First-principles data

SevenNet-0 (machine-learned potential) predicts that TaAuO4 [P2/c] has a bulk elastic modulus of 53 GPa.

MACE-MPA-0 (machine-learned potential) predicts that VMoS4 [P21/c] (at 5 GPa) has a volume of 15.7 Å³/atom.

optB88-vdW gives ThSi [Pnma] a D(E) averaged from about 0.2 eV below to about 0.2 eV above E_F of 0.699 states/eV per atom.

PET-OMat-S (machine-learned potential) predicts that B1 chromium nitride (remark: not the ground state) has an isotropic shear modulus μ (Hill approximation) of 134.8 GPa, a Hill Young's modulus E_H of 328.9 GPa, a C11 of 446.7 GPa, a C12 of 70.74 GPa, a C44 of 107.6 GPa and a VRH Poisson's ratio of 0.220. As measured, it has a Young's modulus of 400 GPa (298 K). As measured, CrN (Fm-3m) has a C11 of 540 GPa (film, X-ray diffraction strain analysis of a polycrystalline coating) and a Poisson's ratio of 0.22 (film).

PBE predicts that cubic potassium hexafluorosilicate [Fm-3m] (uniaxially strained by +1.6% along [001]) has a one-third of the trace of the high-frequency dielectric tensor of 1.851, a polarization-averaged long-wavelength refractive index of 1.360 and a signed birefringence (n_ε − n_ω) of 0.001. When unstrained K2SiF6 (hieratite, cubic, Fm-3m) is measured, the refractive index is 1.339 (at 589 nm).

PBE+D3(BJ) gives ordered MoSe1.5Te0.5 [P3m1] (P3m1 chemical order, 24% hetero-pairs) a volume of 20.7 Å³/atom.

r2SCAN predicts that Ge2Bi2S5 [Cm] has a volume of 25.4 Å³/atom.

SevenNet-0 (machine-learned potential) gives NbZrSr2O6 [P4/mmm] a volume of 14.3 Å³/atom.

PET-OMat-S (machine-learned potential) predicts that Al3As2Sb [P3m1] has an E_f of -0.34 eV/atom.

PBEsol predicts that ordered Sc0.5In0.5N [P4/mmm] has a density of 6.529 g/cc, a mean distance to the closest neighbouring atom of 2.277 Å, a lattice parameter a of 3.220 Å, a cell length c of 4.607 Å and an average distance from the In site to its 6 nearest neighbors of 2.286 Å.

PBEsol predicts that InGaZnO4 [R3m] (-2% biaxial strain in the (0001) plane) has a volume of 11.5 Å³/atom.

PBE+D3 gives AlGaInSb3 [Imm2] (uniaxially strained by +1% along [001]) a volume of 31.8 Å³/atom.